- NaPH2 (P21/m): r2SCAN+rVV10 average volume per atom 14.9 A^3/atom
- type-a potassium copper trifluoride: PBEsol+U (remark: without LO-TO splitting) ω$_{max}$(Γ) 538 cm^-1
- orthorhombic InI (indium(I) iodide) (Cmcm): mBJ calculated mBJ band gap 1.28 eV
- monoclinic Ag2 O4 Si1 Zn1 (P2/c): r²SCAN ρ 5.78 g/cm3, cohesive energy of the solid 4.49 eV atom⁻¹
- Ti2In12N (P-3m1): r2SCAN+rVV10 net spin moment 0.00 μB per atom
- defect chalcopyrite HgAl$_2$S$_4$: r2SCAN+D4 average volume per atom 22.4 A^3/atom; vs experimental value: volume = 22.07 Å³/atom (diffraction)
- tetragonal P1 Rb1 Rh1 (P4/nmm): r2SCAN+rVV10 ρ 4.25 g/cm3, decomposition energy (negative if stable) -2 meV per atom, cohesive energy of the solid 4.10 eV atom⁻¹, electronic DOS g(E$_F$) 0.51 per eV per atom
- rock-salt rubidium fluoride: r2SCAN+rVV10 net spin moment 0.00 μB per atom
- triclinic ICl$_3$ (iodine trichloride) (P$\bar{1}$): rev-vdW-DF2 average volume per atom 30.1 A^3/atom; vs experimental value: volume = 30.47 Å³/atom (diffraction)
- rhombohedral As2 Pb3 (R$\bar{3}$m): r²SCAN net spin moment 0.00 μB per atom
- monoclinic Al1 H1 O5 S1 (C2/c): r2SCAN+rVV10 calculated energy band gap 6.86 eV
- Rb2CrSe2 (Ibam): r2SCAN+rVV10 maximum local magnetic moment 3.33 μB, spontaneous magnetization 0.00 T, energy advantage of parallel spin alignment over the best alternative arrangement -43 meV per magnetic atom
- SrPbO3 (R3c): r2SCAN+rVV10 net spin moment 0.00 μB per atom
- KNaB10C2 (P4/nmm): r²SCAN calculated energy band gap 1.30 eV
- cubic AcN (actinium nitride) (Fm$\bar{3}$m): HSE06 with spin-orbit coupling bandgap calculated using HSE06 with SOC 0.25 eV, E$_{inv}$ (HSE06, negative for inverted bands) 0.25 eV, topologically nontrivial band gap calculated with HSE06 0.00 eV
- tetragonal Cu2 H2 Pd1 (I4/mmm): r²SCAN E$_{form}$ 0.07 eV atom⁻¹
- TlCoO2 (R-3m): r2SCAN+U E$_{form}$ -0.84 eV atom⁻¹
- cubic La3 Na1 O4 (Pm$\bar{3}$m): a learned potential, at 300 K with vibrations, on a structure that the potential relaxed and DFT didn't volume at room temperature from a machine-learned potential including vibrational effects 16.14 A^3/atom
- tetragonal As2 Rh2 Sr1 (I4/mmm): r²SCAN E$_{form}$ -0.89 eV atom⁻¹
- monoclinic Be1 Br5 Li1 Pd1 (Cm): r2SCAN+rVV10 E$_{form}$ -0.96 eV atom⁻¹
- orthorhombic Nb1 O7 Sm3 (Amm2): r2SCAN, for one domain at 0 K magnitude of d$_{33}$ along [001] 18.1 pC/N
- ZrCuSiAs-type LaZnAsO: r2SCAN+rVV10 maximum eigenvalue of the hole effective-mass tensor 1.93 mₑ, energy separation to the next band at the valence band maximum 0.00 eV, minimum energy separation to the next conduction band for states near the CBM 0.70 eV, minimum VB1–VB2 splitting over states near the VBM 0.00 eV
- monoclinic Cu1 Rb1 S4 (C2/c): r²SCAN E$_{form}$ -0.50 eV atom⁻¹
- tetragonal Fe1 Ga1 Se4 Tl2 (P$\bar{4}$m2): r2SCAN+rVV10 DOS effective mass of electrons m$_{de}$ 0.43 mₑ, lightest principal electron mass 0.40 mₑ, largest principal value of the conduction-band effective mass tensor 0.50 mₑ, interband spacing to the next-higher band at the electron band edge 0.20 eV, density of states effective mass of holes m$_{dh}$ 1.44 mₑ, hole effective mass in the lightest direction 0.57 mₑ
- triclinic Cs1 H3 Se10 Si4 (P1): r²SCAN clamped-ion permittivity ε$_∞$ computed with the r2SCAN functional 4.14
- orthorhombic Ca1 H1 Si1 (Cmcm): r2SCAN+rVV10 E$_{form}$ -0.50 eV atom⁻¹
- LiNbO3-type zinc metagermanate (R3c): a calculation of effective masses (r2SCAN on HSE06's structure, without spin-orbit coupling) hole effective mass in the lightest direction 2.54 mₑ, maximum eigenvalue of the hole effective-mass tensor 4.39 mₑ, energy separation to the next band at the valence band maximum 0.00 eV, minimum energy separation to the next conduction band for states near the CBM 3.60 eV, minimum VB1–VB2 splitting over states near the VBM 0.00 eV
- triclinic B1 Bi1 F6 (P1): r²SCAN clamped-ion dielectric permittivity ε(∞) 2.51, lowest optical phonon frequency ω$_{opt}$(Γ) 72 cm^-1, top of the phonon spectrum at Γ with the LO–TO correction applied 1209 cm^-1, total bandwidth of hyperbolic dispersion 557 cm^-1, frequency of the softest polar mode 72 cm^-1
- Rb2Ti2O5 (C2/m): r²SCAN (remark: without LO-TO splitting) ω$_{max}$(Γ) 896 cm^-1
- cubic Ni1 Rh1 Sc2 (Fm$\bar{3}$m), wavelength: 800, thickness: 10: GGA-PBE CIELAB chroma 6, solar-weighted absorptance of a planar surface 43 %, daylight transmission through a film of thickness 10 nm 45 %, width of the photon-energy range with indefinite permittivity 0.00 eV
- orthorhombic Ac1 La1 O2 Te1 (Cmcm), Sr-on-La substitution ($\mathrm{Sr_{La}}$): the study of a defect (r2SCAN, against HSE06's band edges) ΔE$_f$ of the defect at midgap under optimal growth conditions for its formation -0.71 eV
- tetragonal Hf2 Li1 N4 Sc1 (I$\bar{4}$m2): r2SCAN, quasi-harmonic to first order α$_V$/3 at room temperature (r2SCAN) 10.8 ×10⁻⁶ K⁻¹, mean linear CTE (300–1000 K, r2SCAN) 12.0 ×10⁻⁶ K⁻¹, r2SCAN-calculated mean Grüneisen constant at room temperature 2.38